{"formula": "Ba₈Sn₄S₁₅", "sg": "Pca2₁, #29", "xc": "revPBE", "cell parameter a [Å]": 29.393, "b lattice parameter [Å]": 8.871, "lattice constant c [Å]": 25.902}
{"formula": "IrSn2", "sg": "Fm-3m", "xc": "r2SCAN+D4", "cell parameter a [Å]": 6.347, "lab value": "a = 6.34 Å (fluorite, 298 K)"}
{"formula": "PbB₄O₇", "sg": "Pmn2₁, #31", "xc": "RPBE", "cell parameter a [Å]": 11.073, "b lattice parameter [Å]": 4.544, "lattice constant c [Å]": 4.334, "lab value": "a = 10.86, b = 4.463, c = 4.251 Å (293 K, diffraction, on the paper's own axes)"}
{"formula": "EuIn₂As₂", "sg": "P6₃/mmc, #194", "xc": "r²SCAN", "cell parameter a [Å]": 4.238, "lattice constant c [Å]": 17.890, "lab value": "a = 4.207, c = 17.889 Å (hexagonal, single crystal, 90 K)"}
{"formula": "Rb(H₂SeO₃)(HSeO₃)", "sg": "P2₁2₁2₁, #19", "xc": "HSE", "cell parameter a [Å]": 6.034, "b lattice parameter [Å]": 6.475, "lattice constant c [Å]": 18.075, "lab value": "a = 5.919, b = 6.252, c = 17.951 Å (diffraction, on the paper's own axes)"}
{"formula": "Ruddlesden-Popper Ba₃Zr₂S₇", "sg": "P4₂/mnm, #136", "xc": "HSE", "cell parameter a [Å]": 7.114, "lattice constant c [Å]": 25.336, "lab value": "a = 7.071, c = 25.418 Å (n=2 Ruddlesden-Popper, tetragonal, single crystal, 100 K, single-crystal X-ray diffraction)"}
{"formula": "Ba₅(BO₃)₃F", "sg": "Pnma, #62", "xc": "BLYP", "cell parameter a [Å]": 7.826, "b lattice parameter [Å]": 15.352, "lattice constant c [Å]": 10.452, "lab value": "a = 7.608, b = 14.83, c = 10.287 Å (orthorhombic, Sr5(BO3)3F type, Pnma setting, X-ray diffraction, on the paper's own axes)"}
{"formula": "Sm-211 (BaSm₂CuO₅)", "xc": "r2SCAN+D3", "cell parameter a [Å]": 12.328, "b lattice parameter [Å]": 5.740, "lattice constant c [Å]": 7.259, "lab value": "a = 12.405, b = 5.744, c = 7.283 Å (diffraction, on the paper's own axes)"}
{"formula": "Eu₂O₂(SO₄)", "sg": "C2/c, #15", "xc": "GGA-PBEsol", "cell parameter a [Å]": 13.559, "b lattice parameter [Å]": 4.195, "lattice constant c [Å]": 8.131, "β [deg]": 107.83}
{"formula": "Na2B8O13", "sg": "P21/c", "xc": "BEEF-vdW", "cell parameter a [Å]": 8.560, "b lattice parameter [Å]": 18.023, "lattice constant c [Å]": 6.624, "β [deg]": 94.10}
{"formula": "ZrI₃", "sg": "Pmmn, #59", "xc": "r²SCAN", "cell parameter a [Å]": 6.695, "b lattice parameter [Å]": 13.137, "lab value": "a = 6.679, b = 12.594, c = 7.292 Å (293 K, diffraction, on the paper's own axes)"}
{"formula": "hexagonal YAlO₃", "sg": "P6₃/mmc, #194", "xc": "LAK", "cell parameter a [Å]": 3.477, "lattice constant c [Å]": 11.443, "lab value": "a = 3.68, c = 10.52 Å ((1,0)-type)"}
{"formula": "C40 TaSi₂", "sg": "P6₄22, #181", "xc": "BEEF-vdW", "cell parameter a [Å]": 4.795, "lattice constant c [Å]": 6.591, "lab value": "a = 4.773, c = 6.552 Å (CrSi2 type)"}
{"formula": "AlV₄S₈", "sg": "F-43m, #216", "xc": "r2SCAN+D3", "cell parameter a [Å]": 9.633, "lab value": "a = 9.656 Å (X-ray powder diffraction)"}
{"formula": "monoclinic Ga₂Se₃", "xc": "r²SCAN", "cell parameter a [Å]": 6.722, "b lattice parameter [Å]": 11.812, "lattice constant c [Å]": 6.687, "β [deg]": 108.59, "lab value": "a = 6.66 Å (diffraction structure determination, on the paper's own axes)"}
{"formula": "CeTe₃", "sg": "Cmcm, #63", "xc": "vdW-DF3-opt2", "cell parameter a [Å]": 4.397, "b lattice parameter [Å]": 25.371, "lattice constant c [Å]": 4.403, "lab value": "b = 26.02 Å (single crystal, X-ray diffraction, on the paper's own axes)"}